With rVV10, we obtain for KI (Fm-3m, cubic) an a of 7.011 angstrom. In experiments on it, a = 7.06 Å.

Calculations on orthorhombic PrScO3 with HSE06+D3 yield an a of 5.755 angstrom, a b-axis length of 7.966 angstrom and a cell length c of 5.563 angstrom. Experiment gives it a = 5.78, b = 8.025, c = 5.608 Å (298 K, diffraction, on the paper's own axes).